Simulation summary

InNi9Sb2 in P-3m1, #164 was studied in DFT-r2SCAN, where its lattice constant a equals 5.219 Å, its lattice constant c equals 6.376 Å, its density equals 9.788 g/cm³ and its mean distance to the nearest neighbour equals 2.590 Å. Within DFT-r2SCAN, zinc-blende HgSe in F-43m (-3% biaxial strain in the (111) plane) is found to have a lattice constant a of 6.130 Å, a density of 8.079 g/cm³, a mean distance to the nearest neighbour of 2.646 Å, a shortest distance from Hg to its first shell of neighbours of 2.646 Å, a longest distance from Hg to its first shell of neighbours of 2.661 Å and a strain normal to the (111) plane of 2.856 %. Measurements on unstrained HgSe (zincblende, F-43m) find a = 6.082 Å and a density of 8.2 g/cm³ (300 K). BeCd4Te5 in R3m, #160 (+2% uniaxial strain along [0001]) was studied in DFT-r2SCAN, where its lattice constant a equals 4.480 Å, its lattice constant c equals 56.92 Å, its density equals 5.522 g/cm³, its mean distance to the nearest neighbour equals 2.729 Å, its shortest distance from Te to its first shell of neighbours equals 2.446 Å and its longest distance from Te to its first shell of neighbours equals 2.851 Å. Within DFT-r2SCAN, K2S4SnSr in I-42m, #121 is found to have a lattice constant a of 7.700 Å, a lattice constant c of 7.315 Å, a density of 3.161 g/cm³ and a mean distance to the nearest neighbour of 2.676 Å. AlB2N3 in P63mc (-1% biaxial strain in the (0001) plane) was studied in DFT-r2SCAN, where its lattice constant a equals 2.721 Å, its lattice constant c equals 13.62 Å, its density equals 3.446 g/cm³, its mean distance to the nearest neighbour equals 1.594 Å, its shortest distance from B to its first shell of neighbours equals 1.522 Å and its longest distance from B to its first shell of neighbours equals 1.661 Å. Within HSE06+D3, orthorhombic S2Si in Ibam, #72 is found to have a lattice constant a of 5.561 Å, a lattice constant b of 10.17 Å, a lattice constant c of 5.534 Å, a density of 1.958 g/cm³, a mean distance to the nearest neighbour of 2.126 Å and a shortest distance from Si to its first shell of neighbours of 2.126 Å. Measurements on it find a = 5.564 Å (structure determination, on the paper's own axes) and a density of 2.04 g/cm³ (orthorhombic). AsSc2Se in C2/m, #12 was studied in DFT-r2SCAN, where its lattice constant a equals 6.687 Å, its lattice constant b equals 3.863 Å, its lattice constant c equals 6.733 Å, its density equals 4.933 g/cm³, its mean distance to the nearest neighbour equals 2.711 Å and its mean distance from Se to its 6 nearest neighbours equals 2.793 Å. Within DFT-r2SCAN, Hg3ZnSeTe3 in Pm is found to have a lattice constant a of 7.768 Å, a lattice constant b of 4.501 Å, a lattice constant c of 7.807 Å, a density of 7.287 g/cm³, a mean distance to the nearest neighbour of 2.678 Å and a β of the conventional cell of 109.5 °. Ba2Zn in I4/mcm, #140 was studied in DFT-PBEsol, where its lattice constant a equals 8.017 Å, its lattice constant c equals 7.508 Å, its density equals 4.680 g/cm³ and its mean distance to the nearest neighbour equals 3.463 Å. AuKS in Pnma, #62 was studied in DFT-r2SCAN, where its lattice constant a equals 10.42 Å, its lattice constant b equals 6.077 Å, its lattice constant c equals 5.884 Å, its density equals 4.780 g/cm³ and its mean distance to the nearest neighbour equals 2.600 Å. Within DFT-r2SCAN, D1a MoNi4 (+3% biaxial strain in the (001) plane) is found to have a lattice constant a of 5.841 Å, a lattice constant c of 3.386 Å, a density of 9.507 g/cm³, a mean distance to the nearest neighbour of 2.502 Å, a shortest distance from Mo to its first shell of neighbours of 2.510 Å and a longest distance from Mo to its first shell of neighbours of 2.610 Å. As measured, unstrained MoNi4 (β, tetragonal, I4/m) has a = 5.683, c = 3.592 Å. Within DFT-r2SCAN, CuO3Sr2 in Immm, #71 (-1% biaxial strain in the (010) plane) is found to have a lattice constant a of 3.475 Å, a lattice constant b of 3.955 Å, a lattice constant c of 12.46 Å, a density of 5.561 g/cm³, a mean distance to the nearest neighbour of 2.116 Å and a shortest distance from Cu to its first shell of neighbours of 1.921 Å. Experimentally, CuO3Sr2 (orthorhombic, linear Cu-O chains, Immm) has a = 12.709, b = 3.914, c = 3.499 Å (powder X-ray diffraction, on the paper's own axes).